Computed values

Ba2TiTaO6 (Cmmm), N substituting for O (next to 2 Ti), 1 in 18 / GGA-PBE (remark: doubtful: it includes the strain energy of another functional's geometry) / ΔE_sub 2.85 eV
CsCd4As3 (R-3m), (11-20)-oriented surface, d_slab = 9.0 Å / r²SCAN / calculated energy band gap 0.60 eV
HfNF (P-1) / PET-MAD-S 1.6 (machine-learned potential) / bulk modulus K 115 GPa
LiFeAs (P4/nmm) / GGA-PBEsol / net magnetic moment μ 0.11 Bohr magnetons per atom
Bi2Sb2S3Te3, P on the S site (next to 3 Sb) in a sheet, 1 out of 6 / HSE06 (remark: doubtful) / M_tot per cell 0.499 μ_B / largest on-site spin moment 0.067 μ_B
bcc Fe, (111)-oriented surface, d_slab = 5.6 Å / GGA-PBEsol / electronic DOS in a window of about ±0.2 eV centered on the Fermi energy 1.557 states/eV per atom / spin polarisation of the electronic states near the Fermi level -1.45 % / largest on-site spin moment 2.702 μ_B
NbMoCr2N2 (P4mm), (110)-oriented surface, d_slab = 8.5 Å / GGA-PBEsol (remark: doubtful) / electron work function 4.05 eV
cubic Ti2C, B on the C site, 12.5% B doping / GGA-PBE / electronic DOS in a window of about ±0.4 eV centered on the Fermi energy 0.585 states/eV per atom
Cs3TeH (Pm-3m) / PBE+D3(BJ) / mean atomic volume 41.0 Å3/atom
WAl4 (P1) / vdW-DF-cx (remark: doubtful) / electronic DOS in a window of about ±0.4 eV centered on the Fermi energy 0.285 states/eV per atom
Ca6Ag6As5P (P-6) / PET-OMat-S (machine-learned potential) / ΔEf -0.77 eV per atom
AuAg3 (P63/mmc), (0001)-oriented surface, d_slab = 7.2 Å / GGA-PBE / γ_surf 0.74 J m⁻²
ordered GeS0.25Se0.75 (Pm), Al on the Ge site (site 4 of 4), 6.25% Al doping / r2SCAN+rVV10 / M_tot per cell 1 μ_B / largest on-site spin moment 0.159 μ_B
TiSi (Cmmm) / WC / calculated energy band gap 0.00 eV; vs observed: TiSi (Pnma): band gap 0 eV (metallic, no gap)
chalcopyrite AgGaS2, (110)-oriented surface, d_slab = 4.0 Å / LDA / conduction band minimum below the vacuum level 4.08 eV
GaAl4As3Sb2 (Cm), neutral native Al interstitial, 30-atom cell, chemical potentials of the pure elements / GGA-PBE (remark: doubtful) / energy of formation 2.35 eV
MgHfTiO5 (Amm2) / SCAN (remark: doubtful) / CBM effective mass 3.07 mₑ
NbVO5 (Cm), (010) surface, 9.2 Å film / GGA-PBE (remark: doubtful: it includes the strain energy of another functional's geometry) / γ_surf 0.48 J m⁻²
In3NAsSb (P3m1) / GGA-PBEsol / electronic DOS in a window of about ±0.2 eV centered on the Fermi energy 0.197 states/eV per atom
MoSeTe (C2/m), 2D slab, layer count 1 / PBE+D3(BJ) / VBM depth below vacuum 4.98 eV
Li2MgPb (P63/mmc), neutral Li on the Pb site, 24 atoms/cell / r²SCAN (remark: doubtful: the moment doesn't fit the electron count, so bands are partly filled on this k-mesh) / M_tot per cell 1.518 μ_B / largest on-site spin moment 0.027 μ_B
Y2BiO2 (I4/mmm), N substituting for O, under -0.75% of biaxial strain in the (001) plane (on the ordered crystal's own axes), 1 in 10 / GGA-PBEsol / electronic DOS in a window of about ±0.4 eV centered on the Fermi energy 0.138 states/eV per atom
Al2Cu (C2/m), (100) surface, 4.0 Å film / LDA (remark: doubtful: it includes the strain energy of another functional's geometry) / γ_surf 1.41 J m⁻²
8H-ZnS (P63mc), N substituting for S (site 4 of 4), 12.5% N / GGA-PBEsol / M_tot per cell 0.937 μ_B / largest on-site spin moment 0.496 μ_B
AlCu (R-3m), (10-10) surface, 4.0 Å film / GGA-PBEsol / electron work function 4.52 eV
WSSe (P-3m1), 2D slab, 4L / r²SCAN / CBM effective mass 0.57 mₑ
MgAg2Cd (Fm-3m), neutral Cd-on-Ag antisite, 32-atom cell / rev-vdW-DF2 / electronic DOS in a window of about ±0.4 eV centered on the Fermi energy 0.270 states/eV per atom
BiSb3Te6 (Cm), neutral native Sb interstitial, 30-atom cell, chemical potentials of the pure elements / PBE+D3(BJ) / energy of formation 1.50 eV
beta-cristobalite SiO2 (I-42d), (110)-oriented surface, d_slab = 10.7 Å / GGA-PBE / conduction band minimum below the vacuum level 4.50 eV; vs observed: SiO2 (phase not stated): electron affinity 0.9 eV
L12 Co3Pd / MEAM (force field) / polycrystalline shear modulus in the Voigt-Reuss-Hill approximation 163.1 GPa / VRH-averaged elastic modulus E 410.9 GPa / largest normal-mode wavenumber at the simulation cell's Brillouin-zone center 266.3 cm⁻¹ / enthalpy of mixing ΔH_mix with respect to pure Fm-3m palladium and Fm-3m cobalt -92.75 meV atom⁻¹ / polycrystalline Poisson's ratio ν (Hill average) 0.260 / aggregate compressional wave velocity VP 7.255 km/s
Sb2S3 (R-3m) / PBE+D3 / mean atomic volume 24.5 Å3/atom; vs observed: Sb2S3 (Pnma): volume 24.38 Å³/atom (293 K, diffraction)
cubic perovskite YAlO3 / MACE-MPA-0 (machine-learned potential) / mean atomic volume 10.2 Å3/atom; vs observed: YAlO3 (P63/mmc): volume 12.34 Å³/atom (diffraction)